[HSE06@PBE] GeO4Si(0 1 0) surface (P2_1/c, monoclinic), 8.7 Å film: calculated minimum direct band gap = 4.597 eV
[rSCAN] Hf3N8Si3 (R3, rhombohedral): calculated largest energy gap near the Fermi level = 3.033 eV, calculated HOMO-LUMO gap = 3.033 eV
[DFT-PBE] NiWO4 (nickel tungsten oxide) (P2/c, monoclinic), (0 0 1) surface plane, 9.9 Å film: VBM depth below vacuum = 6.61 eV
[DFT-PBEsol] NaFeAs (sodium iron arsenide) (P4/nmm, tetragonal), point defect Cu_Fe, 12.5% Cu (remark: doubtful): mean dopant–neighbour distance over the 4 closest atoms = 2.428 angstrom
[optB88-vdW] CNNbTa(11-20) surface (R3m, rhombohedral), 9.5 Å film: near-Fermi-level density of states (DOS, window half-width ≈ 0.2 eV) = 0.467 states/eV per atom
[DFT-PBEsol] CdSnO3 (cadmium tin oxide) (C2/m, monoclinic), neutral point defect Sn_Cd, 30-atom cell: mean outward relaxation of the nearest neighbours around the defect = -0.049 angstrom, maximum displacement of a host atom from its unrelaxed position = 0.115 angstrom
[DFT-r2SCAN] AsCdGeP(11-20) surface (R3m, rhombohedral), 10.2 Å film: γ_surf = 0.27 J m-2
[PBE0@PBE] N2OSi2(0 1 0) surface (Cmc2_1, orthorhombic), 11.1 Å film: calculated minimum direct band gap = 5.405 eV
[DFT-PBEsol] D019 SnTi3 (P6_3/mmc, hexagonal), neutral point defect Va_Sn, 24-atom cell, Sn-rich: defect formation energy = 4.16 eV
[DFT-PBE] SrCaTi2O6 (I-42m), (100) surface, 5.4 Å film: calculated VBM–CBM gap = 3.28 eV
[rev-vdW-DF2] BrNiS (Pmmn, orthorhombic), 2D form, 2 layers: work function Φ = 5.62 eV
[RPBE] YTaO4 (yttrium tantalum oxide) (P2_1, monoclinic) (remark: doubtful: it includes the strain energy of another functional's geometry): formation energy from the elements = -3.08 eV atom⁻¹; vs experimental value: YTaO4 (M' monoclinic, P2/c): formation enthalpy = -2067 kJ/mol, or -3.571 eV/atom (powder, 298 K, oxide melt solution calorimetry with literature oxide enthalpies)
[DFT-PBE] intermetallic YCd2(11-20) surface (P6/mmm, hexagonal), 5.0 Å film: near-Fermi-level density of states (DOS, window half-width ≈ 0.2 eV) = 1.233 states/eV per atom
[DFT (LDA)] SnSeS (Imma) (remark: doubtful: the gap is so narrow that the bands may be crossed or inverted): calculated VBM–CBM gap = 0.14 eV; vs experimental value: SnSeS (alloy, P-3m1): band gap = 1.59 eV (nanostructure, diffuse reflectance)
[r²SCAN+D3(BJ)] HfSSe (P2/m, monoclinic), 2D form, 3 layers: EA = 5.18 eV
[DFT-r2SCAN] HgZnS2 (mercury zinc sulfide) (P3m1, trigonal), point defect Ga_Zn, 1 in 9: lattice constant a = 3.980 angstrom, c-axis length = 6.681 angstrom, mean dopant–neighbour distance over the 4 closest atoms = 2.390 angstrom, relative change in volume per atom = 1.169 %
[DFT-PBEsol] Al5As4GaSb2 (P3m1, trigonal): formation energy from the elements = -0.27 eV atom⁻¹
[EAM (force field)] W(1 1 0) surface (Im-3m, cubic), 13.5 Å film: γ_surf = 2.31 J m-2; vs experimental value: W (Im-3m): mean surface energy = 2.9 J/m² (crystal-vapour)
[DFT-HSE06] Hg2ZnTe3 (Imm2), (010) surface, 20.0 Å film: EA = 4.29 eV
[DFT-PBEsol] Sn2GeSi (P3m1), neutral Sn vacancy (site 3 of 4), 32-atom cell, from the pure elements: defect formation energy = 2.49 eV
[DFT (LDA)] Mo2S3Se (P-6m2, hexagonal), point defect Re_Mo (site 1 of 3), 1 in 12 (remark: doubtful): total magnetic moment per cell = 0.003 Bohr magnetons, largest single-site spin moment (m_max) = 0.000 Bohr magnetons
[DFT (LDA)] C2Si5Sn (Cm, monoclinic): formation energy from the elements = 0.23 eV atom⁻¹
[r²SCAN+rVV10] AlAs3Ga5P3 (P1, triclinic), neutral point defect Va_P (site 2 of 3), 36-atom cell, from the pure elements (remark: doubtful: it includes the strain energy of another functional's geometry): defect formation energy = 3.85 eV
[DFT-PBEsol] Y2TaNbO8 (yttrium tantalum niobium oxide) (C2, monoclinic): average volume per atom = 12.1 Å³ per atom
[DFT-PBEsol] ZrNi4As2 (zirconium nickel arsenide) (P4_2/mnm, tetragonal), (0 0 1) surface plane, 7.4 Å film: γ_surf = 1.87 J m-2
[DFT-PBEsol] SeSnTe, 2D form (remark: doubtful): work function Φ = 4.94 eV
[DFT (LDA)] CdI2-type I2Mg, 2D form, 2 layers: EA = 2.78 eV
[revPBE+D3(BJ)] GaAlSb2 (gallium aluminum antimonide) (R3m, rhombohedral), (11-20) surface plane, 8.7 Å film (remark: doubtful: it includes the strain energy of another functional's geometry): γ_surf = 0.84 J m-2
[DFT (LDA)] Li6VBr8 (lithium vanadium bromide) (Fm-3m, cubic): net magnetization = 0.20 Bohr magnetons per atom
[PBE+D3(BJ)] Hf3Se7TeZr (Cm, monoclinic), 2D form, 1 layer: cleaving energy = 0.43 J m-2
[PBE+D3(BJ)] TiS2 (titanium sulfide) (P-3m1, trigonal), 2D form, 1 layer: work function Φ = 5.71 eV
[HSE06@PBE] zincblende BP(1 1 0) surface (F-43m, cubic), 9.6 Å film: EA = 4.70 eV